tetragonal Mg4CdS5 (I-4m2, No. 119) by PBEsol → CBM effective mass 0.25 m_e
β-FeB, (001) plane strained biaxially by -1.5% by PBE → atomic volume 7.9 Å3/atom; vs measured: unstrained FeB (Pnma): volume 8.23 Å³/atom (300 K, diffraction)
fluorite-type PtAl2, (001) plane strained biaxially by -1% by PBEsol (remark: without LO-TO splitting) → ω_max(Γ) 315 cm^-1
trigonal Zn4S2SeTe (P3m1, No. 156), uniaxial [0001] strain of +1.5% by PBEsol (remark: doubtful: the gap is so narrow that the bands may be inverted) → CBM effective mass 0.11 m_e
monoclinic InGa2AlAs4 (Pm, No. 6), uniaxial [010] strain of +2.4% by HSE06@PBE → calculated bandgap energy 1.15 eV
zinc-blende BP (F-43m), +1.5% biaxial strain in the (001) plane by PBEsol → lowest zone-centre optic mode frequency (negative when imaginary) 807.1 cm^-1
hexagonal Hf4Zn3 (P6/mmm, No. 191) by PET-OMat-S (machine-learned potential) → bulk elastic modulus 102 GPa
rhombohedral Li3CuF6 (R-3, No. 148) by PBE → E_f -2.35 eV/atom
monoclinic ZrO2, uniaxial [100] strain of -1.2% by PBEsol → atomic volume 11.6 Å3/atom; vs measured: unstrained ZrO2 (P21/c): volume 11.88 Å³/atom (diffraction)
orthorhombic InCuO (Cmme, No. 67), external pressure of 10 GPa by PBEsol → lattice parameter along the a axis 5.982 angstrom, b 8.837 angstrom, lattice parameter c 3.147 angstrom, volumetric mass density 7.759 g/cm^3, average nearest-neighbour interatomic distance 1.981 angstrom, minimum distance from In to its nearest neighbors 2.266 angstrom
monoclinic Cd3ZnSe2Te2 (Cm, No. 8), uniaxial [001] strain of -2% by GLLB-SC → calculated bandgap energy 1.21 eV
BaAl2NbO6 (R32) by MACE-MPA-0 (machine-learned potential) → atomic volume 11.3 Å3/atom